formula	lab value	theory	volume per atom [A^3/atom]
rorisite (CaFCl)	volume 17.23 Å³/atom (diffraction)	PET-OMAD-S (machine-learned potential)	17